Simulation summary

With PET-OMat-S (machine-learned potential), we obtain for tetragonal Al₃As₂Sb [I4̄m2] (remark: without LO-TO splitting) a highest-frequency Γ mode without LO–TO splitting of 360 1/cm.
Calculations on rhombohedral barium germanate (BaGeO₃) [R3̄] (-0.5% (112̄0) biaxial strain) with GGA-PBEsol yield a cell volume per atom of 13.9 A^3/atom.
Calculations on rhombohedral ScCd₃AlO₆ [R3m] with GGA-PBEsol yield a formation energy from the elements of -2.00 eV atom⁻¹.
With r2SCAN+D4, we obtain for hexagonal barium telluride (BaTe) [P6₃/mmc] (at a pressure of 1.5 GPa) a cell volume per atom of 42.1 A^3/atom. In experiments on BaTe (Fm-3m) at ambient pressure, the volume is 42.62 Å³/atom (diffraction).
Calculations on tetragonal strontium thioaluminate (SrAl₂S₄) [I422] (with the lattice vectors of BaAl₂S₄) with PBEsol+SOC yield a calculated energy band gap of 3.60 eV.
Calculations on SrMgAg [I4/mmm] with r²SCAN yield an ab-plane electron-phonon resistivity at 300 K of 11.72 μΩ·cm, a ρ_c (phonon-limited, 300 K) of 36.70 μΩ·cm, a total EPC strength λ of 0.316 and a conduction-electron mean free path at 300 K of 10.86 nm.
With N12, we obtain for orthorhombic NH₄At [Imm2] (+2% (001) biaxial strain) a calculated energy band gap of 2.99 eV.
With r2SCAN+rVV10, we obtain for orthorhombic ordered Cd₀.₈Hg₀.₂Se₀.₄Te₀.₆ [Imm2] a cell volume per atom of 32.0 A^3/atom.
Calculations on trigonal ScInGaN₃ [P3m1] (at a pressure of 6 GPa) with GGA-PBEsol yield a lowest ω_opt(Γ) (< 0 if imaginary) of 119.9 1/cm, an orientation-averaged phonon thermal conductivity at 300 K of 8.820 W m-1 K-1, a phonon thermal conductivity κ_ph in the plane normal to c at 300 K of 9.098 W m-1 K-1, a c-axis lattice thermal conductivity at 300 K of 8.263 W m-1 K-1 and a lattice thermal conductivity (κ_xx + κ_yy + κ_zz)/3 at 300 K with one isotope per element of 8.847 W m-1 K-1.
With CAM-B3LYP, we obtain for orthorhombic ordered Mg₀.₂₅Cd₀.₇₅Se [Pmm2] a calculated E_g (direct) of 4.493 eV.
Calculations on trigonal ZrMo₃CN₃ [P3m1] with r2SCAN+SOC yield a formation energy from the elements of -0.64 eV atom⁻¹.
Calculations on tetragonal ordered Cd₀.₄Zn₀.₆Te [I4̄m2] (shear strain of +1.2% between the [100] and [001] directions) with r²SCAN yield an energy relative to the unstrained structure of 0.362 meV per atom and a shear stress component of 0.311 GPa.
With AM05, we obtain for cubic BaSrGa [F4̄3m] a density of electronic states g(E) within roughly 0.2 eV on either side of the Fermi level of 1.187 states/eV per atom and a Fermi-surface average of v_F of 2.642 10⁵ m/s.
With BLYP, we obtain for tetragonal ordered Hf₀.₅Zr₀.₅Rh₃ [P4/mmm] (with the lattice vectors of HfNbRh₆) a density of electronic states g(E) within roughly 0.2 eV on either side of the Fermi level of 0.916 states/eV per atom.
With GGA-PBEsol, we obtain for rhombohedral ThOsH₆ [R3̄m] (remark: without LO-TO splitting) a highest-frequency Γ mode without LO–TO splitting of 2054 1/cm.
With GGA-PBEsol, we obtain for TaNi5 [Cmmm] a bulk elastic modulus of 237 GPa.